Simulation summary

formula, space group, experiment, theory, remark, calculated band-gap energy [eV]
SrAl2O4, C2, SrAl2O4 (P21): band gap 6.5 eV, G0W0 with spin-orbit coupling, -, 7.3
PbNd3MgSb3O14, R-3m, -, DFT-r2SCAN, 4f levels left out, 2.4
Li6Zn2In4Ga8Se12S5, P-3m1, -, r2SCAN+rVV10, -, 0.9
ordered In1.25Ga0.75Te5, I-4, -, DFT-HSE06, -, 1.5
InAsSe, Pnma, -, DFT-HSE06, -, 1.2
TiSeO4, Pna2_1, -, DD-r2SCANH with spin-orbit coupling, -, 4.4
Si2OS3, P2/c, -, DFT-HSE06, -, 4.6
LN-type ZnSnO3, -, band gap 3.4 eV, DFT-HSE06, -, 3.1